DFT results

## rock-salt rubidium hydride, (001) in-plane biaxial strain of -1%
PBEsol results
density: 2.835 g/cm³
mean distance to the nearest neighbour: 2.924 Å
shortest distance from Rb to its first shell of neighbours: 2.924 Å
longest distance from Rb to its first shell of neighbours: 2.962 Å
strain normal to the (001) plane: 0.312 %
experiment: unstrained RbH (rock salt, Fm-3m): density = 2.6 g/cm³ (direct determination)

## Ba2TeO5 (#15)
PBEsol results
mean electron mass: 0.50 electron masses

## W2MoO9 (#65), (001) plane strained biaxially by +3.6%, remaining dimensions unchanged
HSE06@PBE results
calculated band gap: 1.78 eV

## Li2PbTiSe4 (Pmm2)
PBE results
energy of formation: -0.93 eV per atom

## BaPbTi2O6 (#38)
AM05 results
calculated smallest direct gap: 2.475 eV

## MgCdGa4O8 (#216), uniaxial [110] strain of -2%
AM05 results
remark: doubtful
hole mass (harmonic mean over directions): 1.010 m_e

## C (carbon) (#227)
rev-vdW-DF2 results
volume: 5.7 Å³ per atom
experiment: volume = 5.67 Å³/atom (293 K, diffraction)

## Sr4SSe3 (#166), uniaxial strain ∥ [11-20]: +1%, transverse dimensions constant
PBE results
remark: doubtful: the result may have an error that comes from the set-up or the analysis
mean electron mass: 0.41 electron masses

## InSb3Te6, two-dimensional (2D) nanosheet
PBEsol results
remark: doubtful
electron affinity: 4.88 eV

## Ni2InBi (P4mm), at 12 GPa
r²SCAN results
density of states within about 0.2 eV of the Fermi level: 0.371 states/eV per atom
mean Fermi velocity: 5.920 10⁵ m/s

## PbPTe3 (#14)
PET-OMat-S (machine-learned potential) results
volume: 33.2 Å³ per atom

## YInN2 (#166)
SCAN results
calculated band gap: 2.04 eV